Computed values

LDA predicts that a freestanding sheet of CrSiTe3 (#148) (thickness of 2 layers) has an E_vac − E_VBM of 5.2 eV.
PBEsol gives In2GaSb3(11-20) surface (#156) (9.0 Å thin film) an E_vac − E_VBM of 4.6 eV.
PBEsol predicts that Nb2VTiN4 (#164) has a mean density of states in a window of roughly ±0.4 eV centred on E_F of 0.535 states/eV per atom.
PBEsol predicts that Al substituting for Si (site 6 of 7) in Ge3Si7 (Cm) (1 in 21) (remark: doubtful: it includes the strain energy of another functional's geometry) has a ΔE_sub of 0.8 eV.
PBEsol gives ScNbO4(001) surface (#88) (8.0 Å thin film) (remark: doubtful: it includes the strain energy of another functional's geometry) a surface energy σ of 0.9 J/m².
PBE gives AsP(11-20) surface (#160) (21.8 Å thin film) an electron affinity of 4.8 eV.
r²SCAN gives TaNb2C3 (#139) a mean density of states in a window of roughly ±0.2 eV centred on E_F of 0.283 states/eV per atom.
r²SCAN predicts that a neutral Te-on-Cd antisite defect in MgCd2STe2 (#119) (simulation box of 30 atoms) has a calculated energy gap between occupied and unoccupied states of 0.407 eV.
revPBE predicts that As substituting for Se (next to 4 Mg and 2 Zn) in MgZnSe2 (P4/mmm) (1 in 16) has a mean density of states in a window of roughly ±0.4 eV centred on E_F of 0.203 states/eV per atom.
PW91 predicts that the (100) surface of Hg2MgS2Se (I-4m2) (6.3 Å film) has an electron affinity of 4.4 eV.
PBEsol predicts that a Ti substitutional on Si (site 1 of 2) in HfZrSi2O8 (#119) (1-in-6 replacement) (remark: doubtful) has a ΔE_sub of 0.2 eV.
PBE+D3(BJ) gives a freestanding sheet of 2H-TaS2 (#194) (thickness of 2 layers) a workfunction of 6.0 eV. In experiments on TaS2 (P63/mmc), the work function is 5.6 eV.